Computed values

Compound & Space group & Case & observed & Theory & Remark & Result \\
\hline
La2AgMg & Amm2 & on the lattice of Sr2AgMg & - & HSE06 & without LO-TO splitting & maximum zone-center phonon frequency (no LO-TO splitting) 157 cm^-1 \\
MnAl2Pd9 & P-3m1 & - & - & PBEsol & - & VRH Poisson's ratio 0.354; polycrystalline P-wave velocity 5.089 km/s; shear sound speed (polycrystalline) 2.418 km/s; Debye characteristic temperature from elastic data 334.0 K \\
BaSeBr & Immm & - & - & PBEsol & - & Voigt–Reuss–Hill shear modulus 5.90 GPa; polycrystalline Young's modulus (Hill) 16.38 GPa; VRH Poisson's ratio 0.388; polycrystalline P-wave velocity 2.633 km/s; shear sound speed (polycrystalline) 1.125 km/s \\
Hf3S5Se & R3 & - & Hf3S5Se (alloy, P-3m1): band gap 1.73 eV (300 K, optical absorption edge) & LDA & - & calculated energy gap 0.52 eV \\
Ag2GeTe3 & Cmc21 & - & - & r²SCAN & - & density 5.916 g/cc; mean nearest-neighbour (NN) spacing 2.652 Å; a-axis lattice constant 13.33 Å; cell parameter along the b axis 7.723 Å; unit cell dimension c 7.319 Å; avg. NN distance (Te) 2.600 Å \\
ordered In0.25Al0.75P0.25Sb0.75 & Pmm2 & - & - & r²SCAN & - & hole effective mass (harmonic mean over directions) 0.196 m_0 \\
ZnAlBTe4 & I-4 & - & - & LDA+U & doubtful & hole effective mass (harmonic mean over directions) 0.636 m_0 \\
ordered LiBeP0.5Sb0.5 & P4mm & - & - & PBEsol & - & electron effective mass m* 0.31 m_0 \\
Al2Se2Te & I41md & -3% uniaxial strain parallel to [100] & - & PBE0 & - & calculated lowest direct band-gap energy E_dir 3.964 eV \\
Ni3Se4O2 & R3 & - & - & HSE06 & doubtful & calculated energy gap 0.78 eV \\
CaAl2Se4 & I-4 & - & - & PBEsol & - & ε(0) 11.2 \\
Mn3BiI3 & Pm & - & - & LDA & not the ground state & calculated energy gap 0.00 eV \\
SrAuCuSi2 & I-4m2 & - & - & WC & - & heat of formation -0.48 eV atom⁻¹ \\
ordered La3PSe0.5S1.5 & C2 & - & - & PET-OMAD-S (machine-learned potential) & - & bulk elastic modulus 74 GPa \\
SnTeS4 & C2/m & - & - & HSE06+D3 & - & density 4.292 g/cc; mean nearest-neighbour (NN) spacing 2.578 Å; a-axis lattice constant 13.75 Å; cell parameter along the b axis 3.705 Å; unit cell dimension c 6.444 Å; β (conventional cell) 118.0 deg \\
ordered In0.5Ga0.5N & P-4m2 & (100) in-plane biaxial strain of +2% & - & PBEsol on HSE06 bands with spin–orbit coupling & - & isotropic average of the electron mobility at T = 300 K 3368 cm²/(V s); electron mobility (strain-plane average, 300 K) 3314 cm²/(V s); out-of-plane electron mobility at 300 K under in-plane strain 3474 cm²/(V s); directionally averaged hole mobility at 300 K 181.0 cm²/(V s); hole mobility at 300 K averaged over directions in the strained plane 58.91 cm²/(V s); hole mobility perpendicular to the strained plane at 300 K 425.2 cm²/(V s) \\
ordered AgInZrTe0.5Se2.5 & Pm & - & - & AM05 & doubtful: it includes the strain energy of another functional's geometry & E_mix (ref. AgInZrTe3 and AgInZrSe3, both P21/m) 20.92 meV/atom \\
ScGaCu2O4 & P-3m1 & (1+1) SL & - & r²SCAN & - & density 5.331 g/cc; mean nearest-neighbour (NN) spacing 1.894 Å; a-axis lattice constant 3.099 Å; unit cell dimension c 11.45 Å; mean nearest-neighbour (NN) distance of scandium for a coordination number of 6 2.087 Å; mean nearest-neighbour (NN) distance of gallium for a coordination number of 6 2.034 Å \\
GaAlO3 & R-3 & - & - & r2SCAN+D3(BJ)-ATM & - & heat of formation -2.72 eV atom⁻¹ \\
ordered Cs0.5K0.5Br & R-3m & - & - & HSE06 & - & calculated lowest direct band-gap energy E_dir 5.399 eV; hole effective mass (harmonic mean over directions) 1.586 m_0 \\
ordered Al2S2Te0.5Se0.5 & Cm & - & - & r²SCAN & doubtful: it includes the strain energy of another functional's geometry & E_mix (ref. Al2S2Se and Al2S2Te, both C2/m) 3.592 meV/atom \\
Mn4Fe3Ni & Fmm2 & - & - & MEAM (force field) & - & Voigt–Reuss–Hill shear modulus 43.90 GPa; polycrystalline Young's modulus (Hill) 120.1 GPa; highest Gamma-point phonon wavenumber of the calculated cell 247.1 cm^-1; E_mix (ref. MnFe and MnNi, both Pmmn) -13.71 meV/atom; VRH Poisson's ratio 0.368; polycrystalline P-wave velocity 5.221 km/s \\
C2HgN2S2 & C2/m & pressure: 2 GPa & - & r2SCAN+D3(BJ) & - & calculated energy gap 2.59 eV \\
ordered ScTe0.5S0.5 & R3m & - & - & HSE06 & - & average volume per atom 20.8 Å³ per atom \\
RbBrF2 & P63/mmc & (0001) in-plane biaxial strain of +1% & - & HISS & - & average volume per atom 27.7 Å³ per atom \\
SrRu3Ga2 & P6/mmm & - & - & SCAN+rVV10 & - & electronic density of states near the Fermi level (within about 0.2 eV) 0.588 states/eV per atom; spin polarization P close to the Fermi level -32.57 %; largest atomic spin magnetic moment 0.942 μ_B \\
ZnAg6Al & P-6m2 & - & - & LDA & doubtful: it includes the strain energy of another functional's geometry & heat of formation -0.05 eV atom⁻¹ \\
MgZn5CdSe7 & Cm & - & - & HSE06 & - & average volume per atom 24.4 Å³ per atom \\
KInCl3 & R3 & (0001) in-plane biaxial strain of -0.5% & - & r²SCAN & - & lowest zone-center optical phonon frequency (negative if imaginary) 51.14 cm^-1; direction-averaged optical dielectric constant 3.120; direction-averaged n(0) 1.766 \\
MnScAlS2Se2 & P1 & - & - & GW (G0W0@HSE06) & - & calculated energy gap 4.00 eV \\
MgSnO2 & I4mm & (100) in-plane biaxial strain of -0.5% & - & rVV10 & - & strain energy 0.129 meV/atom; mean in-plane stress (negative in compression) -0.236 GPa \\
TiPtNiZn & I-4m2 & uniaxial [100] strain of -2.25%, laterally clamped & - & WC & - & average band velocity magnitude at E_F 1.547 10⁵ m/s \\